First-principles data

Within SevenNet-l3i5 (machine-learned potential), alpha-bismuth fluoride is found to have a mean atomic volume of 12.0 A^3/atom. When it is measured, the volume is 12.10 Å³/atom (295 K, diffraction). WNb2Ta2P5 (R-3m) was studied in PW91 (remark: doubtful: it includes the strain energy of another functional's geometry), where its E_f equals -0.35 eV atom⁻¹. PbGe2SnTe5 (P3m1) was studied in MS2 (remark: doubtful), where its DOS near EF (about ±0.2 eV) equals 0.454 states/eV per atom. AgAuTe (Cmcm) (-3% uniaxial strain along [001]) was studied in PET-OMat-S+D3(BJ) (machine-learned potential) (remark: doubtful: it relaxed to a cell whose proportions differ from the given one's by over 8%), where its mean atomic volume equals 23.5 A^3/atom. Within r2SCAN, Al2Mg (Cmmm) is found to have a density ρ of 2.440 g/cc, a nearest-neighbor distance averaged over all atoms of 2.894 Å, an a-axis length of 4.146 Å, a b of 12.46 Å and a lattice parameter c of 4.126 Å. Within PBE, AlB2-type tantalum diboride is found to have a mean atomic volume of 9.1 A^3/atom. As measured, TaB2 (P6/mmm) has a volume of 8.93 Å³/atom (diffraction). Within PBE+U, FeNaKF5 (C2/m) is found to have an a-axis length of 12.73 Å, a b of 5.651 Å, a lattice parameter c of 7.338 Å and a ∠(a, c) of the conventional cell of 116.3 degrees. Ge2SeS (Pmc21) (+2.4% biaxial strain in the (001) plane) was studied in rev-vdW-DF2, where its maximum first-shell bond length around germanium equals 2.607 Å and its out-of-plane strain normal to (001) equals -1.092 %. magnesium tin nitride (R3m) (+1% biaxial strain in the (11-20) plane) was studied in LDA (remark: without LO-TO splitting), where its highest optical phonon frequency at Γ equals 659 cm⁻¹. Within AM05, RuFe (R-3m) (remark: not the ground state) is found to have a mean atomic volume of 11.9 A^3/atom. Al2V3Ti3C4 (P3m1) (on the lattice of Ti3Ta3Al2C4) was studied in WC, where its DOS near EF (about ±0.4 eV) equals 0.495 states/eV per atom. Within PBE, antiperovskite GaMn3C (Pm-3m) is found to have a net spin moment of 0.81 μB per atom. In experiments on GaMn3C (Pm-3m), the saturation moment per atom is 0.852 μB (cubic perovskite, ferromagnetic cubic phase). Within PBE+D3, sulphur (P3121) (+1.5% biaxial strain in the (0001) plane) is found to have a theoretical Eg^dir of 2.320 eV. Within PET-OMat-S (machine-learned potential), IrAgCu2 (Pmm2) (remark: without LO-TO splitting) is found to have a highest optical phonon frequency at Γ of 223 cm⁻¹. Within PBEsol, Ti2CO (R-3m) (+2% biaxial strain in the (11-20) plane) is found to have a DOS near EF (about ±0.2 eV) of 0.422 states/eV per atom, a strain energy of 11.17 meV per atom and an average in-plane stress (tensile positive) of 8.966 GPa. Within SevenNet-0 (machine-learned potential), TiHfPb2O6 (Pmm2) is found to have a frequency of the lowest Γ-point optical mode (negative values denote imaginary frequencies) of -40.71 cm⁻¹.